First-principles data

Formula	Symmetry	Case	Method	Remark	Result	lab value
WMoS4	P-6m2	neutral Mo antisite on the W site (Mo_W), 24-atom cell	PBE0@PBE	-	calculated max. energy gap near E_F 1.989 eV; calculated energy of the lowest unoccupied state relative to the highest occupied state 1.989 eV	undoped WMoS4 (alloy, P63/mmc): band gap = 1.4 eV (photoluminescence at ambient conditions)
GeSi3O8	Cmmm	-	DFT (LDA)	-	calculated max. energy gap near E_F 3.602 eV; calculated energy of the lowest unoccupied state relative to the highest occupied state 3.602 eV	-
InCu7O4	C2/m	-	PBE0	-	calculated max. energy gap near E_F 1.836 eV; calculated energy of the lowest unoccupied state relative to the highest occupied state 1.836 eV	-
4H-carborundum	P63mc	N substitutional on C (N_C) (site 2 of 2), under -1% of biaxial strain in the (0001) plane, 1 in 16	PBE0	-	calculated max. energy gap near E_F 2.225 eV; calculated energy of the lowest unoccupied state relative to the highest occupied state 0.000 eV	undoped SiC (4H polytype, P63mc): band gap = 3.26 eV
Ag3In2BiO6	C2/m	neutral Bi self-interstitial (Bi_i), 36-atom cell	r2SCAN+rVV10	-	calculated max. energy gap near E_F 1.179 eV; calculated energy of the lowest unoccupied state relative to the highest occupied state 0.000 eV	-
Sc3InAl2N6	P3m1	neutral N vacancy (V_N) (site 4 of 6), 48-atom cell	DFT-PBE	-	calculated max. energy gap near E_F 0.432 eV; calculated energy of the lowest unoccupied state relative to the highest occupied state 0.000 eV	-
SnGe2Si3N8	Pm	-	DFT-PBEsol	-	calculated max. energy gap near E_F 2.534 eV; calculated energy of the lowest unoccupied state relative to the highest occupied state 2.534 eV	-
hafnium(IV) selenide (HfSe2)	P-3m1	Cl substitutional on Se (Cl_Se), under -0.75% of biaxial strain in the (0001) plane, 1 in 18	DFT (LDA)	-	calculated max. energy gap near E_F 0.288 eV; calculated energy of the lowest unoccupied state relative to the highest occupied state 0.000 eV	undoped HfSe2 (P-3m1): band gap = 1.31 eV (20 K, transmittance and thermoreflectance)
In2GaN3	P3m1	neutral N vacancy (V_N) (site 2 of 6), 36-atom cell	DFT-PBE	-	calculated max. energy gap near E_F 0.683 eV; calculated energy of the lowest unoccupied state relative to the highest occupied state 0.000 eV	-
beta-Si3N4	P63/m	neutral N vacancy (site 1 of 2), 28-atom cell	DFT-PBE	-	calculated max. energy gap near E_F 1.080 eV; calculated energy of the lowest unoccupied state relative to the highest occupied state 0.000 eV	undoped Si3N4 (amorphous): band gap = 5.0 eV (298 K)
phenacite-type trigermanium tetranitride	-	neutral N self-interstitial (N_i), 28-atom cell	HSE06@PBE	doubtful	calculated max. energy gap near E_F 1.982 eV	-
Pb4SeS3	Pm-3m	Te substitutional on Se (Te_Se), 1 in 4	HSE06@PBE	-	calculated max. energy gap near E_F 0.482 eV; calculated energy of the lowest unoccupied state relative to the highest occupied state 0.482 eV	-
GeCrTe3	-	Al substitutional on Cr (Al_Cr) in a sheet, 25% Al	DFT-PBEsol	-	calculated max. energy gap near E_F 0.468 eV; calculated energy of the lowest unoccupied state relative to the highest occupied state 0.468 eV	-
Zr2IrAuSn2	R3m	Fe substitutional on Ir (Fe_Ir), 1 in 4	HSEsol	-	calculated max. energy gap near E_F 0.476 eV; calculated energy of the lowest unoccupied state relative to the highest occupied state 0.000 eV; net spin magnetization integrated over the cell 1 Bohr magnetons; largest atomic spin magnetic moment 2.070 Bohr magnetons	-
thorium titanate (ThTi2O6)	C2/c	-	HSEsol	-	calculated max. energy gap near E_F 4.871 eV; calculated energy of the lowest unoccupied state relative to the highest occupied state 4.871 eV	-
CdZn3S3Se	P3m1	neutral Se-on-S antisite (next to 3 Cd and 1 Zn), under +3% of biaxial strain in the (0001) plane (on the ordered crystal's own axes), 32-atom cell	DFT-PBEsol	-	calculated max. energy gap near E_F 1.230 eV; calculated energy of the lowest unoccupied state relative to the highest occupied state 1.230 eV	-